## Au2ClBr [R-3m]
DFT (LDA) results
theoretical density: 10.42 g/cm3
average distance from each atom to its closest neighbor: 2.717 angstrom
unit-cell parameter a: 4.000 angstrom
c-axis lattice parameter: 17.57 angstrom
Au-site bond length averaged over the 6 nearest neighbours: 2.735 angstrom

## MgNiZn [Imma], under 3 GPa pressure
DFT (LDA) results
mean atomic volume: 13.3 Å³ per atom

## Pb3Zr2TiO9 [Amm2]
DFT-PBE results
hole effective mass mh* harmonically averaged over directions: 0.585 m_e

## La3V5SiO14 [P1]
DFT-r2SCAN results
magnetic moment: 0.43 μB per atom

## hexagonal FeSe [P63/mmc]
DFT-PBE results
lowest ω_opt(Γ) (< 0 if imaginary): 94.34 cm-1

## ordered Ga0.5Al0.5Sb [C2/m]
DFT (LDA) results
mean atomic volume: 22.7 Å³ per atom

## BaSr2Ti2SnO9 [P3m1], +3% biaxial strain in the (11-20) plane
rSCAN results
theoretical band gap Eg: 2.81 eV

## RbCaBr2I [Pmma], +2.4% uniaxial strain along [001], other dimensions held
DFT-PBE results
remark: doubtful
hole effective mass mh* harmonically averaged over directions: 1.084 m_e

## GeSb2Se2Te2 [R-3m], (0001) biaxial strain, ε = +3%
DFT (LDA) results
mean atomic volume: 26.7 Å³ per atom

## 8H-zinc(II) sulfide
DFT-PBE results
mean atomic volume: 20.2 Å³ per atom
measured: volume = 19.71 Å³/atom (8-layer polytype, diffraction)

## beta-elemental tin, (001) biaxial strain, ε∥ = +2%, ε⊥ = 0
DFT-PBEsol results
average distance from each atom to its closest neighbor: 3.076 angstrom
distance from tin to the closest atom in its first coordination shell: 3.076 angstrom
d_max from Sn to its first coordination shell: 3.163 angstrom

## ordered Cd0.8Hg0.2Te [R3m]
Stillinger-Weber (force field) results
shear modulus (VRH average): 18.73 GPa
aggregate Young's modulus Y (VRH): 49.00 GPa
elastic modulus C11: 69.74 GPa
elastic modulus C12: 30.23 GPa
elastic modulus C13: 27.72 GPa
elastic modulus C33: 72.13 GPa

## Cr9FeB6 [I4/m]
DFT-PBE results
heat of formation: -0.41 eV per atom

## Zr2TiMoSe8 [P2/m], -4.5% uniaxial strain along [010]
PBE+D3(BJ) results
remark: doubtful: the average over energy may be far from the value at the Fermi level itself, and can even change the other way
mean density of states in a window of roughly ±0.4 eV centred on EF: 0.469 states/eV per atom

## gold [Fm-3m]
SCAN results
mean atomic volume: 17.4 Å³ per atom
measured: volume = 16.96 Å³/atom (diffraction)

## ordered ZnS0.5Se0.5 [P3m1], uniaxially strained by -2.25% along [0001], zero transverse strain
DFT-PBEsol results
lowest ω_opt(Γ) (< 0 if imaginary): 51.87 cm-1
relative permittivity εr (electronic contribution, averaged over directions): 6.571
zero-frequency electronic refractive index (directional average): 2.563